Calculated properties

compound & space group & case & functional & remark & result & experiment \\
\hline
chalcopyrite copper indium diselenide & - & -2% uniaxial deformation along [001] & PBE+D3(BJ) & - & cell volume per atom 24.7 Å3/atom & unstrained CuInSe2 (I-42d): volume 24.30 Å³/atom (293 K, diffraction) \\
rhombohedral C$_{2}$Mo$_{3}$P & R32 & - & DFT-PBE & - & cell volume per atom 11.9 Å3/atom & - \\
trigonal ordered Sc$_{0.5}$Al$_{0.5}$N & P3m1 & - & DFT-PBEsol & - & calculated VBM–CBM gap 3.22 eV & - \\
monoclinic Mo$_{2}$P$_{4}$TaW & Cm & +2% (100) biaxial strain & SevenNet-0 (machine-learned potential) & - & cell volume per atom 15.2 Å3/atom & - \\
orthorhombic La$_{2}$O$_{7}$TaY & Cmmm & - & SevenNet-0+D3(BJ) (machine-learned potential) & - & G$_{VRH}$ 66.99 GPa; E$_{Hill}$ 172.8 GPa; Voigt-Reuss-Hill Poisson ratio ν$_{VRH}$ 0.290; speed of sound (longitudinal, polycrystalline) 5.785 km/s; polycrystalline shear wave velocity 3.147 km/s; Debye temperature derived from elastic moduli 426.5 K & - \\
orthorhombic Fe$_{4}$Ni$_{2}$PdPt & Pmm2 & -1.5% (100) biaxial strain & DFT-PBEsol & - & length of lattice vector a 3.678 Å; unit-cell edge length b 3.600 Å; c-axis length 7.235 Å; mass density 11.13 g/cm^3; nearest-neighbor distance averaged over all atoms 2.538 Å; shortest Ni–X distance (X in the first shell) 2.525 Å & - \\
tetragonal ordered Hf$_{0.5}$Ti$_{0.5}$Se$_{2}$ & P$\bar{4}$m2 & - & MACE-MPA-0 (machine-learned potential) & without LO-TO splitting & highest optical phonon frequency at Γ 217 cm⁻¹ & - \\
cubic zinc phosphide (Zn$_{3}$P$_{2}$) & Pn$\bar{3}$m & under 4 GPa & DFT-PBE & - & cell volume per atom 17.7 Å3/atom & Zn3P2 (P42/nmc) at ambient pressure: volume 18.59 Å³/atom (diffraction) \\
trigonal MgS$_{3}$Se$_{3}$Zn$_{5}$ & P3m1 & - & PET-MAD-S 1.6 (machine-learned potential) & without LO-TO splitting & highest optical phonon frequency at Γ 369 cm⁻¹ & - \\
monoclinic AlB$_{2}$N$_{3}$ & Cm & +2.4% (001) biaxial strain & rev-vdW-DF2 & - & harmonic mean of the directional hole effective masses 1.083 m0; energy difference ΔE with respect to the unstrained lattice 20.01 meV atom⁻¹; average in-plane stress (tensile positive) 15.24 GPa & - \\
monoclinic ordered Ge$_{0.125}$Si$_{0.875}$ & Cm & - & DFT-PBEsol & - & length of lattice vector a 12.80 Å; unit-cell edge length b 3.863 Å; c-axis length 6.684 Å; mass density 2.748 g/cm^3; nearest-neighbor distance averaged over all atoms 2.355 Å; lattice angle β of the conventional cell 100.0 degrees & - \\
monoclinic K$_{5}$O$_{7}$TlV$_{2}$ & Pc & - & PBE+U & - & magnetic moment per atom 0.13 μ_B/atom & - \\
orthorhombic K$_{2}$NbO$_{6}$Sb & Pmm2 & -1% (100) biaxial strain & DFT (LDA) & - & conduction-band effective mass 0.23 m0 & - \\
orthorhombic silver(I) sulfide (Ag$_{2}$S) & Cmcm & -1.2% (100) biaxial strain & MACE-MPA-0 (machine-learned potential) & doubtful: it relaxed to a cell whose proportions differ from the given one's by over 8% & energy difference ΔE with respect to the unstrained lattice 0.368 meV atom⁻¹; average in-plane stress (tensile positive) -0.188 GPa & - \\
cubic FeNi & Pm$\bar{3}$m & - & DFT-PBE & - & ΔE$_{f}$ 0.07 eV atom⁻¹ & - \\
trigonal Ge$_{7}$Pb & P3m1 & +2% uniaxial deformation along [0001], cell otherwise fixed & SevenNet-0 (machine-learned potential) & - & energy difference ΔE with respect to the unstrained lattice 1.902 meV atom⁻¹; uniaxial stress (tension positive) 1.127 GPa & - \\
rhombohedral ordered Hg$_{0.5}$Zn$_{0.5}$Te & R$\bar{3}$m & same cell size and shape as CdZnTe$_{2}$ & rSCAN & - & density of states N(E) averaged over approximately E$_{F}$ ± 0.2 eV 0.558 states/eV per atom; mean carrier speed at the Fermi energy 6.023 10⁵ m/s & - \\
Cd3ZnN & Pm-3m & - & DFT-PBE & - & cell volume per atom 19.9 Å3/atom & - \\
rhombohedral AgAu & R$\bar{3}$m & - & DFT-PBE & - & length of lattice vector a 2.953 Å; c-axis length 14.28 Å; mass density 14.08 g/cm^3; nearest-neighbor distance averaged over all atoms 2.928 Å; shortest interatomic distance involving Au 2.928 Å & - \\
triclinic NbS$_{8}$TaW$_{2}$ & P1 & - & vdW-DF2 & doubtful: it includes the strain energy of another functional's geometry & ΔE$_{f}$ -1.10 eV atom⁻¹ & - \\
Ti4CrMoN6 & C2/m & +3.6% uniaxial strain along [100], other dimensions held & DFT-PBEsol & - & density of states N(E) averaged over approximately E$_{F}$ ± 0.4 eV 0.471 states/eV per atom; spin polarization near the Fermi level 6.24 %; max. atomic spin moment m$_{s}$ 1.937 μ_B; energy difference ΔE with respect to the unstrained lattice 17.82 meV atom⁻¹; uniaxial stress (tension positive) 16.30 GPa & - \\
orthorhombic HfO$_{8}$V$_{2}$W & Cmmm & AFM, alternating (110) planes & DFT-PBE & - & density of states N(E) averaged over approximately E$_{F}$ ± 0.4 eV 0.532 states/eV per atom; max. atomic spin moment m$_{s}$ 1.565 μ_B; relative energy vs. FM start 21.22 meV per V atom & - \\
tetragonal CoLi$_{2}$MnP$_{2}$ & P$\bar{4}$m2 & +0.5% (001) biaxial strain & MACE-MPA-0 (machine-learned potential) & - & frequency of the lowest Γ-point optical mode (negative values denote imaginary frequencies) 176.5 cm⁻¹ & - \\
monoclinic Ba$_{2}$O$_{3}$Zn & C2/c & - & PBE0@PBE & - & calculated minimum vertical band gap 5.430 eV & - \\